{"formula": "Al3P2As", "sg": "Pmn21", "case": "(100) surface, 7.9 Å film", "xc": "HSE06@PBE", "ionisation energy [eV]": 6.10}
{"formula": "ZnTe", "case": "(110) facet, 10.9-Å-thick slab", "expt.": "ionisation energy = 5.76 eV ((110) face)", "xc": "HSE06@PBE", "ionisation energy [eV]": 5.69}
{"formula": "2H-PbI2", "sg": "P-3m1", "case": "sheet, 1 layer", "xc": "rVV10", "ionisation energy [eV]": 6.40}
{"formula": "GeSSe", "case": "2D sheet", "xc": "GGA-PBE", "remark": "doubtful", "ionisation energy [eV]": 5.93}
{"formula": "low cristobalite (SiO2)", "case": "(100) facet, 5.0-Å-thick slab", "expt.": "SiO2 (amorphous): ionisation energy = 9.4 eV", "xc": "r2SCAN+rVV10", "ionisation energy [eV]": 8.92}
{"formula": "Hf2ZrSSe5", "sg": "Cm", "case": "sheet, 1 layer", "xc": "r2SCAN+D3(BJ)", "ionisation energy [eV]": 5.99}
{"formula": "monoclinic Sb4S3SeTe2", "sg": "Pm", "case": "2D sheet, 3-layer stack", "xc": "LDA", "remark": "doubtful", "ionisation energy [eV]": 4.91}
{"formula": "rhombohedral ScSbSe2Te", "sg": "R3m", "case": "2D sheet, 1-layer", "xc": "PBE+D3(BJ)", "remark": "doubtful", "ionisation energy [eV]": 5.58}
{"formula": "monoclinic Zr2O2STe", "sg": "P2_1", "case": "(100) facet, 11.6-Å-thick slab", "xc": "GGA-PBE", "ionisation energy [eV]": 5.22}
{"formula": "rhombohedral KYS2", "sg": "R-3m", "case": "(11-20) facet, 4.1-Å-thick slab", "xc": "r2SCAN+D3(BJ)", "ionisation energy [eV]": 5.56}
{"formula": "InP", "case": "(110) slab, thickness of about 8 Å, with substitution of the outermost P by Sb", "xc": "GGA-PBE", "ionisation energy [eV]": 4.28}
{"formula": "trigonal GaAl2As3", "sg": "P3m1", "case": "(11-20) facet, 8.0-Å-thick slab", "xc": "HSE06@PBE", "ionisation energy [eV]": 5.63}
{"formula": "MgRuN2", "sg": "R3m", "case": "(11-20) surface, 9.8 Å film", "xc": "GGA-PBEsol", "ionisation energy [eV]": 3.68}
{"formula": "rhombohedral SnSb2Te4", "sg": "R-3m", "case": "2D sheet, 1-layer", "xc": "LDA", "ionisation energy [eV]": 5.24}
{"formula": "anatase TiO2", "case": "(110) facet, 6.7-Å-thick slab", "expt.": "TiO2 (anatase, I41/amd): ionisation energy = 7.3 eV (valence band maximum relative to vacuum)", "xc": "GGA-PBE", "ionisation energy [eV]": 6.54}
{"formula": "rhombohedral InAlPAs", "sg": "R3m", "case": "(11-20) facet, 12.4-Å-thick slab", "xc": "GGA-PBE", "ionisation energy [eV]": 5.11}